First-principles data

Within PET-OMAD-S (machine-learned potential), CdSn₃S₂Se₂ in R3̄m (biaxial ε∥ = -0.5%, (0001) plane) is found to have a volume per atom of 23.8 Å³ per atom. bismuth sesquioxide in P4₂/mcm was studied in MACE-MPA-0 (machine-learned potential), where its volume per atom equals 17.7 Å³ per atom. Experiment gives Bi2O3 (P-421c) a volume of 16.91 Å³/atom (diffraction). intermetallic Au₃In₂ in P3̄m1 (biaxial ε∥ = -1.2%, (0001) plane) was studied in PBE, where its volume per atom equals 21.7 Å³ per atom. ordered In₀.₆Ga₀.₄P₀.₄As₀.₆ in R3m was studied in PET-MAD-S 1.6 (machine-learned potential), where its volume per atom equals 25.1 Å³ per atom.